TaGe2 in P6222, #180 | DFT (PBE) | V/N: 16.4 Å³/atom; vs experimental value: volume = 15.79 Å³/atom (diffraction)
SrPbHfRuO6 in Pmmm, #47 | MACE-MPA-0 (machine-learned potential) (remark: doubtful: the cell and its end members may not have kept one structure) | ΔH_mix relative to Sr2HfRuO6 (P4/mmm) and Pb2HfRuO6 (P4/mmm): 1.387 meV atom⁻¹